[MACE-MPA-0 (machine-learned potential)] AlLaO₈Ta₂ (#3): formation energy per atom = -3.15 eV per atom
[GGA-PBE] hexagonal FeInO₃ (#194): magnetization M = 0.90 μ_B/atom
[PBE+U] Fe₆GdTl₆ (#71): largest on-site spin moment = 7.050 μ_B
[GGA-PBEsol] BaMnO2S (P4/mmm): density of states N(E) averaged over approximately E_F ± 0.2 eV = 0.557 states/eV per atom, near-E_F spin polarization = 53.78 %, largest on-site spin moment = 2.984 μ_B
[r2SCAN meta-GGA] AlAs₂Co₂Cu₂Ga (#6): density of states N(E) averaged over approximately E_F ± 0.2 eV = 0.384 states/eV per atom
[GGA-PBEsol] HfLaNO₂ (#51): average volume per atom = 13.8 Å³/atom
[WC] Al₄PSb₃ (#215), uniaxially strained by +3% along [111]: electron band mass = 0.20 m0
[HSE06 hybrid DFT] CdI2, sheet, +1.5% biaxial strain in its plane: E_vac − E_VBM = 7.06 eV
[WC] Ag₂Cu₇Ni₃ (#115): calculated band gap = 0.00 eV
[GGA-PBEsol] BiS₄SbSn, sheet (remark: doubtful): E_vac − E_VBM = 5.77 eV
[GGA-PBE] K3Ca3CoSb4 (P63mc): formation energy per atom = -0.54 eV per atom
[WC] AuGaSeTe, sheet: density of states N(E) averaged over approximately E_F ± 0.2 eV = 0.643 states/eV per atom
[GGA-PBE] CrNbSe₄ (#65): magnetization M = 0.45 μ_B/atom
[WC] HgPbS₂ (#156) (remark: doubtful): electron band mass = 0.22 m0
[PET-OMAD-S (machine-learned potential)] Pb2CGe (R3m): stiffness matrix element C44 = 19.67 GPa, VRH Poisson's ratio = 0.339, v_L (polycrystal) = 2.983 km/s, polycrystalline transverse sound velocity = 1.474 km/s, elastic-constant Debye temperature T_D = 169.4 K
[r2SCAN meta-GGA] K2ClBr (R-3m): unit cell dimension a = 4.557 Å, unit-cell edge length c = 22.36 Å, density = 2.398 g/cc, average nearest-neighbor distance = 3.199 Å, shortest K–neighbor distance in the first coordination shell = 3.173 Å, maximum first-shell bond length around potassium = 3.276 Å
[MACE-MPA-0 (machine-learned potential)] BaCaO₆Zr₂ (#225): v_L (polycrystal) = 7.270 km/s, polycrystalline transverse sound velocity = 4.077 km/s, elastic-constant Debye temperature T_D = 548.8 K
[GGA-PBEsol] perovskite RbMnF3 (Pm-3m), -3% biaxial strain in the (001) plane: magnetization M = 0.00 μ_B/atom
[DFT-LDA] SnGeSeTe (Pmc21), -1% biaxial strain in the (100) plane: average volume per atom = 25.8 Å³/atom
[GGA-PBEsol] BaSnGe3O9 (P-6c2), at 4 GPa: unit cell dimension a = 6.825 Å, unit-cell edge length c = 10.24 Å, density = 4.965 g/cc, average nearest-neighbor distance = 1.828 Å, shortest Ba–neighbor distance in the first coordination shell = 2.719 Å, maximum first-shell bond length around barium = 2.719 Å [measured: BaSnGe3O9 (P-6c2) at ambient pressure: a = 6.894, c = 10.233 Å (diffraction)]
[DFT-LDA] Al₃B₅N₈ (#25), at p = 1 GPa: electron band mass = 0.75 m0
[PET-OMat-S (machine-learned potential)] rhombohedral BiFeO₃, -3% (101̄0) biaxial strain, out-of-plane dimension fixed (remark: not the ground state): E_strain = 18.26 meV atom⁻¹, ⟨σ_∥⟩ (tension positive) = -8.168 GPa
[r2SCAN meta-GGA] La5Sb3 (P63/mcm), on the lattice of La5Pb3: lowest optical-branch frequency at the BZ center (negative for an imaginary mode) = 37.90 1/cm
[GGA-PBE] AsClMgZn, sheet: unit cell dimension a = 4.007 Å, average nearest-neighbor distance = 2.507 Å, thickness excluding van der Waals radii = 3.596 Å, shortest Mg–neighbor distance in the first coordination shell = 2.633 Å, maximum first-shell bond length around magnesium = 3.289 Å
[SevenNet-l3i5 (machine-learned potential)] Nb₂O₉Pb₄ (#164): average volume per atom = 16.5 Å³/atom
[GGA-PBE] TlGaBi2 (P4/mmm), at 1.5 GPa: average volume per atom = 28.6 Å³/atom
[revPBE] TiW (Cmmm), +2% biaxial strain in the (001) plane, other dimensions held: density of states N(E) averaged over approximately E_F ± 0.2 eV = 1.466 states/eV per atom, average v_F = 3.774 10⁵ m/s, E_strain = 18.52 meV atom⁻¹, ⟨σ_∥⟩ (tension positive) = 8.361 GPa
[GGA-PBEsol] chalcopyrite AlCuTe₂, uniaxially strained by -2.4% along [110]: E_strain = 3.525 meV atom⁻¹, applied uniaxial stress (σ > 0 for tension) = -1.731 GPa
[GGA-PBEsol] MgZnO2 (P3m1), -4.5% biaxial strain in the (0001) plane: static dielectric constant κ = 7.1
[PBE+D3(BJ)] WMoS3Se (P3m1), +3% biaxial strain in the (0001) plane, other dimensions held: average nearest-neighbor distance = 2.447 Å, shortest W–neighbor distance in the first coordination shell = 2.435 Å, maximum first-shell bond length around tungsten = 2.436 Å
[MS2] Co₂IrTi (#123): formation energy per atom = -0.45 eV per atom
[DFT-LDA] TlPbCl2Br (Pmma) (remark: without LO-TO splitting): top zone-centre optical mode = 228 1/cm